First-principles data

Na2PdC2 (P-3m1), -2% biaxial strain in the (0001) plane by PBEsol => lattice parameter a 4.370 angstrom, c 5.221 angstrom, density 3.393 g/cm3, mean nearest-neighbour distance 1.932 angstrom, minimum distance from Pd to its nearest neighbors 1.976 angstrom, first-shell Pd bond distance (max.) 1.976 angstrom; vs experimental value: unstrained Na2PdC2 (P-3m1): a = 4.464 Å (powder diffraction)
Cd3Hg3S4Se2 (P3m1) by PET-OMAD-S (machine-learned potential) => GH 14.44 GPa, Hill Young's modulus EH 39.85 GPa, C11 75.90 GPa, C12 49.13 GPa, C13 40.84 GPa, C33 86.35 GPa
HfO₈TiZr₂ (Cm), under uniaxial strain of +2.25% in the [100] direction, other dimensions fixed by PET-OMat-S+D3(BJ) (machine-learned potential) => E_strain 4.356 meV per atom, uniaxial stress σ (positive in tension) 4.570 GPa
cinnabar-type mercury(II) selenide (P3₂21), lattice parameters set to HgS values by PET-OMat-S+D3(BJ) (machine-learned potential) (remark: without LO-TO splitting) => highest Γ-point phonon frequency 211 1/cm; vs experimental value: unstrained HgSe (F-43m): highest zone-centre phonon 133 cm⁻¹ (90 K, Raman scattering)
CHgRu₃ (Pm3̄m) by LDA (remark: doubtful) => volume 13 Å³/atom
ordered Ti₂Ge₀.₅Si₀.₅ (P6̄m2) by PBE => C44 72.68 GPa
HfWO5 (I4mm), at 6 GPa by GLLB-SC => computed smallest direct gap 3.602 eV
ordered Hf₀.₂₅Zr₀.₇₅O₂ (C222) by PBEsol+U => electron effective mass 0.62 m_e
NbTi₉ (P6̄m2), uniaxially strained by -3% along [0001] by GFN1-xTB (tight binding) => volume 17 Å³/atom
BePbSTe (R3m), uniaxially strained by +2.4% along [112̄0] by rev-vdW-DF2 => volume 23 Å³/atom
ordered Si₂.₅Ge₀.₅N₄ (Pm), +1.5% (001) biaxial strain by MACE-MPA-0 (machine-learned potential) => E_strain 6.351 meV per atom, ⟨σ∥⟩ (tension positive) 6.104 GPa
ordered GaSe₀.₂₅S₀.₇₅ (P3m1), -2.4% (0001) biaxial strain by PBE0@PBE => computed energy gap 3.0 eV
BInN₂ (P4̄m2), uniaxially strained by +1.5% along [110] by LDA => E_strain 1.524 meV per atom, uniaxial stress σ (positive in tension) 3.365 GPa
Mn₂Si₂Sm (I4/mmm), -3% (001) biaxial strain, out-of-plane dimension fixed by PBEsol+U => computed energy gap 0.0 eV
C₈PbSi₇ (P3m1) by r²SCAN => volume 11 Å³/atom
O₅VW (Pmm2), +1.5% (001) biaxial strain by PBE => density of electronic states g(E) within roughly 0.4 eV on either side of the Fermi level 0.255 states/eV per atom, electron spin polarization in an energy window around EF 24.25 %, maximum atom-resolved spin moment 0.589 μ_B, E_strain 7.662 meV per atom, ⟨σ∥⟩ (tension positive) 6.452 GPa
ordered Si₀.₃₇₅Ge₀.₆₂₅ (P4̄3m), +0.5% (001) biaxial strain by GFN1-xTB (tight binding) => volume 24 Å³/atom
NiSe (nickel monoselenide) (Fm3̄m), +1.5% (001) biaxial strain, out-of-plane dimension fixed by PBE => computed energy gap 0.0 eV
GaN₅Sc₂Y₂ (R3m) by PET-OMat-S (machine-learned potential) => GH 71.04 GPa, Hill Young's modulus EH 187.6 GPa, C11 316.1 GPa, C12 128.3 GPa, C13 80.94 GPa, C33 353.5 GPa
zinc-blende ZnS (F4̄3m) by LDA => computed smallest direct gap 2.001 eV; vs experimental value: band gap 3.66 eV (zincblende, 300 K, direct)
GeMg₂O₆Ti (R3), +3.6% (0001) biaxial strain by PBE => orientationally averaged effective hole mass (harmonic average) 1.117 m_e
Pd5Ge2Si3 (C2/m) by PBEsol => density of electronic states g(E) within roughly 0.2 eV on either side of the Fermi level 0.340 states/eV per atom
CaO₂Sn, atomically thin sheet, in-plane strain: +1.6%, biaxial by PET-OMat-S+D3(BJ) (machine-learned potential) => E_strain 3.109 meV per atom, mean in-plane stress (σxx + σyy)/2 (negative in compression) 0.758 N/m
Y₂O₃ (yttrium sesquioxide) (R3̄m) by LDA => ΔHf -2.8 eV per atom; vs experimental value: Y2O3 (Ia-3): formation enthalpy -1905.3 kJ/mol (298 K)
Bi₂Te (P3̄m1), +1.5% (0001) biaxial strain by PBEsol (remark: doubtful) => density of electronic states g(E) within roughly 0.4 eV on either side of the Fermi level 0.567 states/eV per atom
Zn4S3Se (P3m1), -1% uniaxial strain along [11-20] by PBEsol => orientationally averaged effective hole mass (harmonic average) 0.364 m_e, E_strain 0.625 meV per atom, uniaxial stress σ (positive in tension) -0.907 GPa
ordered CdSe₀.₅Te₀.₅ (P3m1), -1.5% (0001) biaxial strain by bond-order (force field) (remark: without LO-TO splitting) => highest Γ-point phonon frequency 219 1/cm
LaLuO₃ (lanthanum lutetium oxide) (P3m1) by MACE-MPA-0 (machine-learned potential) (remark: without LO-TO splitting) => highest Γ-point phonon frequency 504 1/cm
VSe₂ (vanadium(IV) selenide) (Pa3̄) by LDA (remark: doubtful) => total magnetic moment per atom 0.9 Bohr magnetons per atom
TaNbO5 (C2/m), +2% uniaxial strain along [010] by PBE0@PBE => computed energy gap 4.2 eV
alpha-titanium (P6₃/mmc), +1.6% (0001) biaxial strain by MEAM (force field) => softest optical mode frequency at q = 0 (negative if unstable) 174.8 1/cm
C₆Nb₅Zr (C2/m) by MACE-MPA-0 (machine-learned potential) => volume 12 Å³/atom